Calculated properties

Formula; Space group; Functional; Result; experiment
orthorhombic CaN4Sc2Si; Cmcm; HSE; "calculated direct gap E_g^dir 2.60 eV; calculated electronic band gap E_g with SOC included 2.19 eV"; -
triclinic C17H12ClN3O5; P-1; r²SCAN+rVV10 shifted to the HSE06 gap; "calculated absorption onset relative to the band gap 0.02 eV; direct-transition absorption onset at α = 10 × 10⁴ cm⁻¹ 3.00 eV; direct absorption coefficient at 589 nm 0.00 per μm; ideal solar cell efficiency for a 0.5 μm thick absorber with direct absorption only 5.3 %"; -
tetragonal Fe-Co-Ni compound Fe2Co5Ni; I4/mmm; r²SCAN; "Fe magnetic moment 2.95 μB; Ni magnetic moment 0.72 μB"; -
tetragonal strontium hafnate (SrHfO3); P4mm; r²SCAN; calculated energy gap 4.37 eV; SrHfO3 (cubic perovskite, Pm-3m): band gap 6.1 eV
Hf3Zn5; Cmcm; r²SCAN; "bare plasma frequency ω_pl 3.45 eV; RMS Fermi velocity 3.89 ×10⁵ m/s; ρλ 17.0 ×10⁻¹⁶ Ω m²; ω_p,min 3.32 eV; plasma frequency along the direction where it is highest 3.62 eV; best-axis ρλ 15.6 ×10⁻¹⁶ Ω m²"; -
monoclinic La-Mg-Ni-Al compound La2Mg3Ni2Al; Cm; r²SCAN; "unscreened free-carrier plasma energy ħω_p 2.62 eV; lowest bare plasma energy over all polarisations 1.97 eV; lowest plasmon energy 12.05 eV; −ε′/ε″ (633 nm) 0.08; solar-weighted absorptance of an optically thick sample 40 %; luminous transmittance of a 10 nm thick film 19 %"; -
YZnIn6; P4/mmm; r²SCAN; "reflectivity at 450 nm 78 %; reflectivity at 550 nm 80 %; reflectivity at 633 nm 80 %; reflectivity at 650 nm 80 %"; -
tetragonal magnesium nickel fluoride Mg2NiF6; P42/mnm; HSE; max abs(m) in Ni atomic spheres 1.77 μB; -
trigonal manganese indium plutonium chloride MnInPuCl6; P-31c; r²SCAN+U; formation energy from the elements -1.83 eV per atom; -
Y3RhIr2; Cmmm; r²SCAN; "elastic constant C44 50.5 GPa; elastic constant C55 50.8 GPa; elastic constant C66 23.5 GPa"; -
TlCrBrCl2; P4/mmm; r²SCAN+U+rVV10; "mean Bader atomic volume of thallium 30.6 Å^3; mean Bader atomic volume of chromium 11.1 Å^3; mean Bader atomic volume of bromine 31.0 Å^3; mean Bader atomic volume of chlorine 26.9 Å^3"; -
Hf3PtCu2Zn3; P-62m; r²SCAN; "CIELAB lightness 82; CIE a* -6; CIELAB b* (+ yellow, − blue) 6; CIE 1976 a,b chroma 8"; -
Sr2InSbS5; Cmc21; r²SCAN+rVV10; "absolute value of the nuclear quadrupole coupling constant of antimony 195 MHz; highest pure quadrupole resonance frequency of antimony 58.3 MHz"; -
Ba6Co7F26; Cm; r²SCAN+U; "slope of E_g versus pressure -28.7 meV/GPa; calculated band-gap deformation potential dE_g/d ln V 2.04 eV; calculated direct-gap volume deformation potential a_V 3.06 eV; log-log slope of magnetic moment versus volume 0.02; bulk modulus B 71.0 GPa"; -
KYW2O8; C2/c; r²SCAN shifted to the HSE06 gap; "589 nm refractive index for polarization 63° off the c-axis 2.07; refractive index at 589 nm in a direction 22° from the a axis 2.11; real part of the refractive index for E ∥ b at 589 nm 2.11"; refractive index 1.975 (at 1060 nm, least principal value, Sellmeier fit to minimum-deviation measurements)
Sc3MgGa; Cmcm; r²SCAN; "V_zz at the Mg nucleus -0.51 ×10²¹ V/m²; electric field gradient asymmetry η at the magnesium nucleus 0.03; absolute value of the nuclear quadrupole coupling constant of magnesium 2.47 MHz; highest pure quadrupole resonance frequency of magnesium 0.742 MHz; V_zz at the Ga nucleus 0.47 ×10²¹ V/m²; electric field gradient asymmetry η at the gallium nucleus 0.24"; -